Computed values

CaLuNi2As2 (P-3m1) by DFT-r2SCAN → electron-phonon resistivity at 300 K 17.5 micro-ohm cm
VSb4 (C2/c) by DFT-r2SCAN (remark: doubtful: it relaxed to a cell whose proportions differ from the given one's by over 8%; without LO-TO splitting) → ω_max(Γ) 234 cm^-1
Ba2MgAgAu4Zn4 (C2/m) by DFT-PBEsol → softest optical mode frequency at q = 0 (negative if unstable) 39.64 cm^-1
indium orthotantalate (I41md) by DFT-HSE06 → V/N 12.3 Å^3/atom [measured: InTaO4 (P2/c): volume 11.98 Å³/atom (diffraction)]
CaLiAl (P-62m) by DFT-r2SCAN (remark: doubtful) → density of states within about 0.2 eV of the Fermi energy 0.939 states/eV per atom
ordered Mg0.8Zn0.2O (I4/mmm), (001) biaxial strain, ε = -1.2% by HSE06+BSE → RI at 589 nm (incl. excitons) 1.887
Sr2HfO4 (Pbam), +1.5% biaxial strain in the (001) plane by r2SCAN+D3(BJ)-ATM → V/N 15.1 Å^3/atom
Y3PdAg2 (P4/mmm) by DFT-PBEsol (remark: without LO-TO splitting) → ω_max(Γ) 165 cm^-1
Mg2PbSnTe4 (P2/m) by PET-MAD-S 1.6 (machine-learned potential) → heat of formation -0.68 eV atom⁻¹
ordered CdS0.25Se0.75 (Pm), (001) biaxial strain, ε = -0.8% by PET-OMat-S (machine-learned potential) → softest optical mode frequency at q = 0 (negative if unstable) 35.01 cm^-1
Ca2OsO6 (P-3) by DFT (LDA) (remark: doubtful) → direction-averaged hole mass m_h (harmonic mean) 1.976 m0
Y2PtAg (Amm2) by r2SCAN+SOC → density of states within about 0.2 eV of the Fermi energy 0.597 states/eV per atom, average band velocity magnitude at E_F 4.345 10⁵ m/s
Na3Ag2AuF6 (C2/m), ε_biax = +1.6% in the (001) plane, all other strains zero by DFT-HSE06 → calculated lowest direct band-gap energy E_dir 3.493 eV
LiZnNO4 (I-4) by r2SCAN+rVV10 → V/N 10.2 Å^3/atom
Ra2ZnWO6 (Fm-3m) by DFT-HSE06 → heat of formation -2.39 eV atom⁻¹
K2PdH2 (I4/mmm) by MS2 → calculated lowest direct band-gap energy E_dir 1.226 eV
ordered Na0.75Li0.25H (Pm-3m) by DFT-PBEsol → K_0 26 GPa
Ti4NbCo (P4/mmm), +6.75% shear strain between [001] and [100] by DFT (LDA) → density of states within about 0.2 eV of the Fermi energy 1.257 states/eV per atom, largest atomic spin magnetic moment 0.000 μ_B
ZrPdSi2 (R-3m) by DFT-PBEsol → K_0 153 GPa
B4NAs2Sb (I-42m), at 0.5 GPa by DFT-r2SCAN → lattice constant a 4.653 Å, unit-cell parameter c 8.979 Å, theoretical density 5.618 g/cm3, mean nearest-neighbour distance 1.820 Å, mean distance between the B site and its first-shell neighbors 1.622 Å
A15 V3Au (Pm-3n) by AM05 → density of states within about 0.2 eV of the Fermi energy 1.766 states/eV per atom
CsRb2LiF4 (Imm2) by r2SCAN+D3(BJ) → softest optical mode frequency at q = 0 (negative if unstable) 45.19 cm^-1, average ε_∞ 2.144, isotropically averaged refractive index n(λ → ∞) 1.464
Cd2OSe (Fdd2) by DFT-PBEsol (remark: doubtful: it relaxed to a cell whose proportions differ from the given one's by over 8%) → heat of formation -0.75 eV atom⁻¹
MgCd5Pt4Au2 (I4/mmm) by PET-OMat-S (machine-learned potential) → G_H 36.41 GPa, Hill Young's modulus E_H 99.06 GPa, maximum zone-centre phonon frequency ω_max of the modelled cell 251.7 cm^-1, mixing enthalpy with respect to P4/mmm Mg3Pt2Au and P4/mmm Cd3Pt2Au -6.988 meV atom⁻¹, Poisson's ratio (Voigt–Reuss–Hill average) 0.360, longitudinal acoustic velocity (polycrystalline average) 3.502 km s⁻¹